Simulation summary

Q: What does PBEsol give for the (11-20) face of Cd2Zn2S3Se in R3m, #160 (d_slab = 4.0 Å)?
A: The CBM depth below vacuum is 3.70 eV.

Q: What does optPBE-vdW give for V(Nb) (q = 0) in Ti4NbCN4 in R3m, #160 (relative to the pure elements, supercell of 40 atoms) (remark: doubtful: it includes the strain energy of another functional's geometry)?
A: The formation energy E_f is 1.19 eV.

Task: estimate the LDA result for Y2GaAu in Amm2, #38.
Answer: N(E) within ~0.4 eV of EF 0.766 states/eV per atom

Q: What does r2SCAN give for Ti(Hf) in MgHf2Ni9 in P4/mmm, #123 (1 out of 8)?
A: The substitution energy is 0.13 eV.

Q: What does r2SCAN give for the (110) face of NbRhAl2 in P4/mmm, #123 (d_slab = 10.4 Å)?
A: The γ_surf is 2.05 J/m².

Task: estimate the HISS result for a two-dimensional crystal of Hf2SeTe3 in Pm, #6 (3L) (remark: doubtful).
Answer: calculated energy band gap 0.42 eV

Task: estimate the PBEsol result for V(La) (q = 0) in La3RhAg2In3 in P31m, #157 (supercell of 27 atoms).
Answer: N(E) within ~0.4 eV of EF 0.819 states/eV per atom

Task: estimate the HSE06 result for the (001) face of vanadium metal in Pm-3n, #223 (d_slab = 11.2 Å).
Answer: calculated energy band gap 0.00 eV
Experimentally, bulk V (Im-3m) has a band gap of 0 eV (a metal, no gap).

Q: What does BEEF-vdW give for the (100) surface of Sc2PdCu2 in P4/mbm (13.7 Å film) (remark: doubtful: it includes the strain energy of another functional's geometry)?
A: The γ_surf is 1.27 J/m².

Q: What does HSE06 give for WMo3Ru4 in P-6m2?
A: The calculated energy band gap is 0.00 eV.

Q: What does HSE06 give for Lu8O8H7F in R3m, #160?
A: The calculated energy band gap is 4.32 eV.

Q: What does HSE06 give for a two-dimensional crystal of Ge2SeTe in P2_1/m, #11 (1 monolayer)?
A: The valence band maximum below the vacuum level is 4.40 eV.

Q: What does PBEsol give for the (11-20) face of SrLaAsS in R3m, #160 (d_slab = 4.3 Å)?
A: The CBM depth below vacuum is 2.33 eV.

Q: What does PBEsol+D3(BJ) give for the (110) face of CdZnTe2 in Pmc2_1, #26 (d_slab = 11.5 Å)?
A: The valence band maximum below the vacuum level is 5.28 eV.

Q: What does r2SCAN give for the (010) face of Sb4Se3Te3 in Immm, #71 (d_slab = 9.1 Å)?
A: The γ_surf is 0.15 J/m².

Q: What does HSE06 give for Ir(Mg) (q = 0) (next to 2 Ir and 7 Mg) in Mg6Ir in Cmcm, #63 (supercell of 42 atoms)?
A: The N(E) within ~0.4 eV of EF is 0.375 states/eV per atom.

Task: estimate the r2SCAN result for the (101) face of TiW2 in I4/mmm, #139 (d_slab = 11.9 Å).
Answer: vacuum work function 4.02 eV

Task: estimate the r2SCAN+rVV10 result for SnSCNF in Pnma, #62.
Answer: lattice parameter a 7.603 Å, cell parameter along the b axis 4.291 Å, c-axis length 11.81 Å, D_calc 3.374 g/cm3, average nearest-neighbor distance 1.680 Å and ⟨dNN⟩ for S 1.611 Å
As measured, it has a = 7.594, b = 4.303, c = 11.946 Å (single crystal, 100 K, single-crystal X-ray diffraction, on the paper's own axes).

Q: What does r2SCAN give for P(Fe) (q = 0) in SrFe2P4 in I4/mmm, #139 (supercell of 28 atoms)?
A: The mean outward NN displacement Δr around the defect is 0.186 Å and the displacement d_max of the most displaced host atom is 0.360 Å.

Q: What does DD-RSH-CAM give for Mo(Ta) in M'-yttrium orthotantalate (1 out of 4) (remark: doubtful)?
A: The calculated width of the largest electronic gap close to EF is 3.617 eV.
Experimentally, YTaO4 (P2/c) has an optical gap of 5.1 eV (at an unstated temperature, from absorption and luminescence, on a powder).

Q: What does HISS give for RuCoNi in C2/m?
A: The total magnetic moment per atom is 1.58 μ_B/atom.

Q: What does PBEsol give for MgBeC2N4 in C222, #21?
A: The D_calc is 2.035 g/cm3, the average nearest-neighbor distance is 1.398 Å, the Be–neighbour distance averaged over the 4 closest atoms is 1.732 Å and the Mg–neighbour distance averaged over the 4 closest atoms is 2.070 Å.

Task: estimate the PBEsol result for Pd2Zn5 in P4/mbm.
Answer: E_form -0.32 eV atom⁻¹

Q: What does r2SCAN give for the (001) face of Ca6Pt5Au in Immm, #71 (d_slab = 22.0 Å)?
A: The γ_surf is 0.87 J/m².